Computed values

DFT (PBE) run on ordered Sc0.6In0.2Ga0.2N (Cm, no. 8), +2.4% equibiaxial strain in (001) finished: calculated lowest direct band-gap energy E_dir = 1.373 eV
vdW-DF2 run on FeNbS4 (P-6m2, no. 187), +4.5% equibiaxial strain in (0001) finished: net spin moment = 0.3 Bohr magnetons per atom
r2SCAN0 run on La3Sb5O12 (I-43m, no. 217) finished: calculated VBM–CBM gap = 5.2 eV
PW91 run on MnFe3 (Pmm2), -1.6% biaxial strain in the (010) plane finished: atomic volume = 10 Å³/atom
DFT (r2SCAN) run on Ca3In (Fm-3m, no. 225), +1% equibiaxial strain in (001) finished: calculated density = 2.969 g/cm³, ⟨dNN⟩ = 3.495 Å, minimum first-shell distance around Ca = 3.495 Å, distance from Ca to its farthest first-shell neighbor = 3.495 Å, lattice strain perpendicular to the (001) planes = -1.179 %
DFT (r2SCAN) run on zinc-blende CdTe (F-43m) finished: atomic volume = 35 Å³/atom; vs observed: volume = 34.01 Å³/atom (diffraction)
PBE+U run on Li3TmV4O12 (P1, no. 1) finished: atomic volume = 10 Å³/atom
GFN1-xTB (tight binding) run on silicon (Si) finished: bulk modulus = 84 GPa; vs observed: bulk modulus = 97.9 GPa (298 K, adiabatic, Voigt-Reuss-Hill average)
DFT (LDA) run on rock-salt europium(II) oxide (remark: doubtful) finished: DOS near EF (about ±0.2 eV) = 0.756 states/eV per atom, spin polarization near the Fermi level = 82.18 %
DFT (PBE) run on SiTe3O (Cm, no. 8) (remark: doubtful: it includes the strain energy of another functional's geometry) finished: formation energy from the elements = 0.0 eV atom⁻¹
DFT (LDA) run on WS2 (P-3m1) finished: DOS near EF (about ±0.2 eV) = 0.366 states/eV per atom, mean Fermi velocity ⟨vF⟩ = 4.578 10⁵ m/s
DFT (LDA) run on VNiF (R3m, no. 160), -0.75% equibiaxial strain in (0001) finished: DOS near EF (about ±0.2 eV) = 0.973 states/eV per atom, mean Fermi velocity ⟨vF⟩ = 2.565 10⁵ m/s